Simulation summary

HgCuAgGeS4 [I-4], arsenic-on-sulfur substitution, 1 in 16; HSE; calculated largest E_g near the Fermi energy 0.489 eV; calculated HOMO-LUMO energy gap ΔE_HL 0.000 eV
SnPb2S2Se [Pm], neutral oxygen interstitial, 24-atom cell; HLE17; calculated largest E_g near the Fermi energy 0.793 eV; calculated HOMO-LUMO energy gap ΔE_HL 0.793 eV
TaLi3O4 [P2/c], nitrogen-on-oxygen substitution (5-fold site), 1 in 16; HSE (remark: doubtful); calculated largest E_g near the Fermi energy 2.885 eV; total magnetization of the cell 1 Bohr magnetons [measured: undoped TaLi3O4 (alloy, Fm-3m): band gap = 4.65 eV]
Zn2Cd5Te7 [R3m]; HSE; calculated largest E_g near the Fermi energy 1.540 eV; calculated HOMO-LUMO energy gap ΔE_HL 1.540 eV
perovskite SnCaO3; GGA-PBEsol; calculated largest E_g near the Fermi energy 2.590 eV; calculated HOMO-LUMO energy gap ΔE_HL 2.590 eV [measured: optical gap = 4.44 eV (at an unstated temperature)]
NbTa2K3O9 [Cmmm], vanadium-on-niobium substitution, 1 in 4; MN12-SX; calculated largest E_g near the Fermi energy 2.812 eV; calculated HOMO-LUMO energy gap ΔE_HL 2.812 eV
BaS [R-3m], neutral sulfur vacancy, under +0.8% of biaxial strain in the (111) plane, 32-atom cell; GGA-PBEsol (remark: doubtful: the moment doesn't fit the electron count, so bands are partly filled on this k-mesh); calculated largest E_g near the Fermi energy 1.666 eV; calculated HOMO-LUMO energy gap ΔE_HL 0.000 eV [measured: undoped BaS (rock salt, Fm-3m): band gap = 3.78 eV (indirect)]
Cd8SSeTe6 [Cm], neutral tellurium vacancy (site 5 of 6), 32-atom cell; HSE; calculated largest E_g near the Fermi energy 1.367 eV; calculated HOMO-LUMO energy gap ΔE_HL 1.367 eV
Sr2H3B5O11 [C2]; r²SCAN; calculated largest E_g near the Fermi energy 6.176 eV; calculated HOMO-LUMO energy gap ΔE_HL 6.176 eV
Ag2CdGeS4 [Pmn21], Re substituting for Ge, 1 in 4; HSE (remark: doubtful); calculated largest E_g near the Fermi energy 0.870 eV [measured: undoped Ag2CdGeS4 (orthorhombic, Pna2_1, Pna21): band gap = 2.32 eV]
CuLuO3 [Pnma], sulfur-on-oxygen substitution (next to 2 Cu), 1 in 24; HSE; calculated largest E_g near the Fermi energy 1.308 eV; calculated HOMO-LUMO energy gap ΔE_HL 1.308 eV
akimotoite (MgSiO3); r2SCAN-L; calculated largest E_g near the Fermi energy 6.640 eV; calculated HOMO-LUMO energy gap ΔE_HL 6.640 eV [measured: MgSiO3 (enstatite, Pbca): band gap = 8.8 eV (300 K, normal-incidence specular reflectance)]
Mn3ZnO7 [R-3], lithium-on-zinc substitution, 1 in 4; HSE (remark: not the ground state); calculated largest E_g near the Fermi energy 2.916 eV; calculated HOMO-LUMO energy gap ΔE_HL 0.189 eV; total magnetization of the cell 35 Bohr magnetons; largest on-site spin moment 2.995 Bohr magnetons
Hf3Zr2Se10, neutral Se vacancy (site 3 of 5) in a sheet, 30-atom cell; optB86b-vdW (remark: doubtful: the moment doesn't fit the electron count, so bands are partly filled on this k-mesh); calculated largest E_g near the Fermi energy 0.733 eV; calculated HOMO-LUMO energy gap ΔE_HL 0.000 eV
beta-TiBa2O4, scandium-on-barium substitution (6-fold site), 1 in 8; HSE; calculated largest E_g near the Fermi energy 3.928 eV; calculated HOMO-LUMO energy gap ΔE_HL 1.436 eV; total magnetization of the cell 1 Bohr magnetons; largest on-site spin moment 0.426 Bohr magnetons
Ti2PbCaO6 [Amm2], neutral oxygen vacancy (site 3 of 4), 30-atom cell; HISS; calculated largest E_g near the Fermi energy 2.324 eV; calculated HOMO-LUMO energy gap ΔE_HL 2.009 eV
SiGe [P3m1]; GFN1-xTB (tight binding); calculated largest E_g near the Fermi energy 0.309 eV; calculated HOMO-LUMO energy gap ΔE_HL 0.309 eV [measured: Si0.5Ge0.5 (alloy, amorphous): optical gap = 1.45 eV (film, hydrogenated a-Si,Ge:H, about 50 at.% Ge, glow discharge, Tauc plot)]
ZrHf4S10 [P-3m1], tantalum-on-hafnium substitution (site 2 of 2), 1 in 12; r2SCAN+rVV10 (remark: doubtful: the moment doesn't fit the electron count, so bands are partly filled on this k-mesh); calculated largest E_g near the Fermi energy 0.888 eV; calculated HOMO-LUMO energy gap ΔE_HL 0.000 eV
beta-ZnP2 [P21/c], chlorine-on-phosphorus substitution (site 3 of 4), 1 in 16; LAK; calculated largest E_g near the Fermi energy 1.284 eV; calculated HOMO-LUMO energy gap ΔE_HL 1.284 eV [measured: undoped ZnP2 (beta, monoclinic, P21/c): band gap = 1.6 eV (exciton optical spectroscopy)]
trirutile-type Bi2MgO6, antimony-on-bismuth substitution, 6.25% Sb; HISS (remark: doubtful: the cell isn't fully relaxed); calculated largest E_g near the Fermi energy 2.405 eV; calculated HOMO-LUMO energy gap ΔE_HL 2.405 eV [measured: Bi2MgO6 (P42/mnm): band gap = 1.8 eV (approximate, n-type conducting)]
greenockite (CdS); evGW0@r2SCAN; calculated largest E_g near the Fermi energy 2.115 eV; calculated HOMO-LUMO energy gap ΔE_HL 2.115 eV [measured: band gap = 2.4 eV (greenockite)]
γ-K2CO3, neutral oxygen vacancy (site 3 of 3), 24-atom cell; GGA-PBEsol; calculated largest E_g near the Fermi energy 2.596 eV; calculated HOMO-LUMO energy gap ΔE_HL 2.596 eV
BaKSb [F-43m]; HISS; calculated largest E_g near the Fermi energy 1.976 eV; calculated HOMO-LUMO energy gap ΔE_HL 1.976 eV
Bi2O2Se [I4/mmm]; HSE; calculated largest E_g near the Fermi energy 1.089 eV; calculated HOMO-LUMO energy gap ΔE_HL 1.089 eV
GaIn3Sb4 [I-42m]; HSE; calculated largest E_g near the Fermi energy 0.405 eV; calculated HOMO-LUMO energy gap ΔE_HL 0.405 eV
alpha-PbO, niobium-on-lead substitution, 1 in 16; DFT-LDA; calculated largest E_g near the Fermi energy 1.253 eV; calculated HOMO-LUMO energy gap ΔE_HL 0.000 eV [measured: undoped PbO (α, P4/nmm): band gap = 1.96 eV (direct)]
Al3GaPSb3 [Amm2], selenium-on-phosphorus substitution, 1 in 4; HSE; calculated largest E_g near the Fermi energy 0.613 eV; calculated HOMO-LUMO energy gap ΔE_HL 0.000 eV
AlScCl6 [R3], neutral antisite chlorine on the aluminum sublattice, 32-atom cell; DFT-LDA; calculated largest E_g near the Fermi energy 1.327 eV; calculated HOMO-LUMO energy gap ΔE_HL 0.305 eV
Sn2HfGeO8 [Cmmm], neutral tin vacancy, 24-atom cell; DFT-LDA (remark: doubtful: the moment doesn't fit the electron count, so bands are partly filled on this k-mesh); calculated largest E_g near the Fermi energy 1.453 eV; calculated HOMO-LUMO energy gap ΔE_HL 0.000 eV
Sn4Pb4SeTe7 [Cm], neutral antisite lead on the tellurium sublattice (site 1 of 7), 48-atom cell; rev-vdW-DF2 (remark: doubtful: the cells may differ in a second way, such as a distortion that only some of them made, so their differences needn't come from the stated change); calculated largest E_g near the Fermi energy 0.212 eV; calculated HOMO-LUMO energy gap ΔE_HL 0.000 eV
Ag4CdGe2S7 [Cc]; r2SCAN+SOC; calculated largest E_g near the Fermi energy 1.132 eV; calculated HOMO-LUMO energy gap ΔE_HL 1.132 eV
AlGa3Se2S2 [P3m1]; DFT-LDA; calculated largest E_g near the Fermi energy 1.181 eV; calculated HOMO-LUMO energy gap ΔE_HL 1.181 eV